Simulation summary

compound & symmetry & theory & remark & computed energy band gap [eV] & observed \\
\hline
Ba3Nb16O23 & No. 65 & hybrid DFT (HSE06) & - & 0.0 & - \\
Ca2V2O7 & No. 12 & hybrid DFT (HSE06) & - & 4.8 & Ca2V2O7 (P-1): band gap = 2.67 eV (powder, UV-visible absorption edge) \\
orthorhombic Cu2ZnGeS4 & - & DD-r2SCANH with spin-orbit coupling & - & 1.8 & band gap = 2.04 eV (orthorhombic) \\
Hg2GeSiP4 & No. 82 & hybrid DFT (HSE06) & - & 1.4 & - \\
BaTiSi3O9 & No. 188 & hybrid DFT (HSE06) & - & 5.1 & - \\
CuMg2GaSe4 & No. 121 & TASK & - & 2.1 & - \\
Rb2PO3F & No. 62 & HSE06+D3 & - & 6.4 & - \\
PrPS & No. 62 & hybrid DFT (HSE06) & 4f levels left out & 0.8 & - \\
CaAsP2 & P-1 & DFT (r2SCAN) & - & 0.0 & - \\
NiNb2O6 & No. 136 & hybrid DFT (HSE06) & - & 3.6 & NiNb2O6 (columbite-type orthorhombic, Pbcn): band gap = 2.2 eV \\
Sr2MnS3 & No. 62 & hybrid DFT (HSE06) & - & 3.0 & - \\
SrPdCu & No. 74 & DFT (r2SCAN) & - & 0.0 & - \\
GaAl2N3 & No. 8 & an optimally tuned hybrid with spin-orbit coupling & - & 5.3 & GaAl2N3 (alloy, P63mc): band gap = 4.87 eV (film, optical transmittance and reflectance) \\
KAgNb4P2S20 & No. 1 & HSEsol & - & 2.3 & - \\
Sr3InP3 & No. 62 & hybrid DFT (HSE06) & - & 1.5 & - \\
Sn2GeSi & No. 122 & hybrid DFT (HSE06) & - & 0.6 & - \\
Mg3In2S6 & No. 12 & hybrid DFT (HSE06) & - & 2.3 & - \\
BaZn2O3 & No. 36 & DD-r2SCANH with spin-orbit coupling & - & 4.5 & - \\
Sr8Bi5Cl & No. 82 & r2SCAN+rVV10 & - & 0.8 & - \\
Na5InS4 & No. 11 & hybrid DFT (HSE06) & - & 3.1 & - \\
WSeS & No. 164 & hybrid DFT (HSE06) & - & 1.5 & WSeS (P3m1): optical gap = 1.84 eV (film, 1 layer, photoluminescence band centre) \\
La2CoGaO6 & C2/m & r2SCAN+rVV10 & - & 1.5 & - \\
HgInAsSe & R3m & hybrid DFT (HSE06) & - & 0.2 & - \\
HoSeF & No. 62 & hybrid DFT (HSE06) & 4f levels left out & 3.8 & - \\